| compound | symmetry | system | method | result | experiment |
|---|---|---|---|---|---|
| HfTi2O | Cmmm | - | r2SCAN | G 107.3 GPa; elastic modulus 263 GPa | - |
| ThCo3Ni2 | Cmmm | - | r2SCAN | mass density 10.31 g cm⁻³; energy above the convex hull of competing phases 47 meV per atom; atomisation energy per atom 5.06 eV atom⁻¹; D(EF) 0.80 per eV per atom | - |
| CdGaAlS4 | I-4 | - | HSEsol | calculated minimum direct band gap 3.67 eV; mass density 3.57 g cm⁻³; energy above the convex hull of competing phases 13 meV per atom | - |
| MnZrSe3 | Fddd | - | r2SCAN | ΔHf -1.27 eV atom⁻¹ | - |
| Ti2MoSn | Fm-3m | - | r2SCAN | magnetic moment per atom 0.00 μB/atom | - |
| BaCdO2 | Pnma | - | r2SCAN | ΔHf -2.05 eV atom⁻¹ | - |
| BaNiFeF7 | Imma | - | PBE | magnetic moment per atom 0.30 μB/atom | - |
| Na2MnScO3F | P4/nmm | - | r2SCAN+U | V/N 11.4 A^3/atom | - |
| K5As2O4(N3)3 | P1 | gap: HSE06, wavelength: 589, thickness: 500 | r2SCAN+rVV10 with independent particles and HSE06's gap | ion-clamped dielectric constant within the independent-particle approximation (IPA) 3.04 | - |
| NaBe2AlTe4 | Pc | - | r2SCAN+rVV10 | mass density 4.37 g cm⁻³; energy above the convex hull of competing phases 88 meV per atom; atomisation energy per atom 3.38 eV atom⁻¹ | - |
| MnO | I-4m2 | - | r2SCAN+rVV10 | V/N 12.6 A^3/atom | MnO (Fm-3m): volume = 10.96 Å³/atom (diffraction) |
| K2Na3Cd5O5F5 | P4mm | - | r2SCAN | energy above the convex hull of competing phases 62 meV per atom | - |
| Rb2AgBSe4 | P-1 | - | r2SCAN+rVV10 | mass density 4.21 g cm⁻³; atomisation energy per atom 3.41 eV atom⁻¹ | - |
| CaMnF5 | C2/c | - | r2SCAN+U | maximal altermagnetic spin-splitting energy 0.01 eV; average altermagnetic (AM) splitting of opposite-spin bands 0.004 eV; E(lowest non-altermagnetic order) − E(lowest altermagnetic order) 0.0 meV per magnetic atom | - |
| TlAl2SbO6 | P-3 | - | r2SCAN+rVV10 | magnetic moment per atom 0.00 μB/atom | - |
| Cs2NiAs2 | I4/mmm | - | r2SCAN | mass density 4.20 g cm⁻³; energy above the convex hull of competing phases 175 meV per atom; atomisation energy per atom 2.72 eV atom⁻¹; D(EF) 0.08 per eV per atom | - |
| Cs6Na2Sn | Fm-3m | - | PBE | ΔHf 0.03 eV atom⁻¹ | - |
| ScTi4S5 | C2 | - | r2SCAN | mass density 4.26 g cm⁻³; energy above the convex hull of competing phases 65 meV per atom; atomisation energy per atom 5.44 eV atom⁻¹; D(EF) 0.51 per eV per atom | - |
| EuTh2MgP4 | R-3m | - | r2SCAN | ΔHf -1.45 eV atom⁻¹ | - |
| MnPtIn | P63/mmc | - | r2SCAN | V/N 17.4 A^3/atom | - |
| Sr2CaTl | I-4 | - | r2SCAN+rVV10 | mass density 4.33 g cm⁻³; atomisation energy per atom 2.38 eV atom⁻¹ | - |
| SrLuCuTe3 | Cmcm | - | r2SCAN | ε∞ (r2SCAN) 8.10 | - |
| La3SnSe3 | R3c | - | r2SCAN+rVV10 | ΔHf -1.90 eV atom⁻¹ | - |
| CsBaLaWO6 | F-43m | - | r2SCAN | magnetic moment per atom 0.00 μB/atom | - |